r²SCAN gives rhombohedral ordered Al$_{0.4}$Ga$_{0.6}$P$_{0.8}$Sb$_{0.2}$ in No. 160 a calculated smallest direct gap of 0.329 eV.
GW (G0W0 from r²SCAN) predicts that monoclinic hafnium platinum sulfide HfPt$_4$S$_{10}$ in No. 12 has a calculated smallest direct gap of 1.863 eV.
HSE06 predicts that trigonal titanium tin platinum sulfide Ti$_2$SnPtS$_8$ in No. 156 has a calculated smallest direct gap of 1.218 eV.
evGW0@r²SCAN gives cubic ordered BaZr$_{0.5}$Hf$_{0.5}$O$_3$ in No. 225 a calculated smallest direct gap of 5.203 eV.
TASK gives orthorhombic indium(III) arsenate (InAsO$_4$) in No. 65 a calculated smallest direct gap of 1.442 eV.
M06-SX gives rhombohedral aluminium oxide (Al$_2$O$_3$) in No. 160 ((10$\bar{1}$0) in-plane biaxial strain of +2.4%) a calculated smallest direct gap of 6.420 eV. Experimentally, unstrained Al2O3 (α, R-3c) has a band gap of 8.8 eV (300 K).
M08-HX predicts that rhombohedral ordered GaP$_{0.25}$As$_{0.5}$Sb$_{0.25}$ in No. 160 (in the unit cell of In$_4$PAs$_2$Sb) has a calculated smallest direct gap of 1.391 eV.
HSE06 gives RaPbTeO6 in P312 a calculated smallest direct gap of 3.235 eV.
HSE06 gives wurtz-kesterite CZSiS (-1% [100] uniaxial strain) a calculated smallest direct gap of 3.093 eV, an energy relative to the unstrained cell of 0.808 meV/atom and a uniaxial stress, positive in tension of -1.408 GPa. In experiments on unstrained Cu2ZnSiS4 (wurtz-stannite, Pmn21), the smallest direct gap is 3.32 eV (300 K).
B3PW91 predicts that orthorhombic ordered Mg$_{0.5}$Hg$_{0.5}$Se in No. 31 has a calculated smallest direct gap of 1.695 eV.
HSEsol gives cubic barium aluminum tantalate (Ba$_2$AlTaO$_6$) in No. 225 a calculated smallest direct gap of 5.054 eV.
r²SCAN gives Ti2SiGe3 in P3m1 a calculated smallest direct gap of 0.515 eV.
LDA (VWN) predicts that tetragonal ordered Rb$_3$Au$_2$Br$_{0.5}$Cl$_{0.5}$ in No. 139 (in the unit cell of Cs$_6$Au$_4$BrCl) has a calculated smallest direct gap of 1.187 eV.
HSE06 gives tetragonal aluminium tantalate (AlTaO$_4$) in No. 109 a calculated smallest direct gap of 4.279 eV.
r²SCAN predicts that trigonal thallium indium molybdenum oxide TlInMo$_2$O$_8$ in No. 164 has a calculated smallest direct gap of 4.535 eV.
r²SCAN+rVV10 predicts that orthorhombic SnSi$_5$C$_6$ in No. 21 has a calculated smallest direct gap of 1.822 eV.
HSE06 predicts that Al5BN6 in P31m (+1% uniaxial strain along [0001]) has a calculated smallest direct gap of 5.993 eV.
HISS predicts that titania-II ([001], [100] shear strain component = +1.8%) has a calculated smallest direct gap of 5.015 eV. In the lab, unstrained TiO2 (anatase, I41/amd) shows a smallest direct gap of 3.98 eV (experiment quoted from earlier work).
TM predicts that rhombohedral ordered CdS$_{0.4}$Se$_{0.6}$ in No. 166 (remark: doubtful: the gap is so narrow that the bands may be crossed or inverted) has a calculated smallest direct gap of 0.307 eV.
HSE06 gives triclinic CuInGeTe$_3$Se in No. 1 a calculated smallest direct gap of 1.274 eV and a hole mass (harmonic mean over directions) of 0.262 m_e.
HSE06 predicts that rhombohedral MgPb$_2$Ge$_2$S$_5$ in No. 160 (in the unit cell of MgPb$_2$Sn$_2$S$_5$) has a calculated smallest direct gap of 1.764 eV.
PBEsol predicts that cubic cadmium hafnium oxide Cd$_6$HfO$_8$ in No. 225 (in the unit cell of Ca$_6$HfO$_8$) (remark: doubtful: the gap is so narrow that the bands may be crossed or inverted) has a calculated smallest direct gap of 0.035 eV.
GW (G0W0 from r²SCAN) predicts that In3Ga5P2As6 in R3m (+1.6% biaxial strain in the (0001) plane, other dimensions held) has a calculated smallest direct gap of 0.659 eV.
HISS gives TlSe-type In$_{0.5}$Ga$_{0.5}$Te ((110) in-plane biaxial strain of +1%) a calculated smallest direct gap of 0.369 eV, an energy relative to the unstrained cell of 1.141 meV/atom and a mean in-plane stress, positive in tension of 0.579 GPa.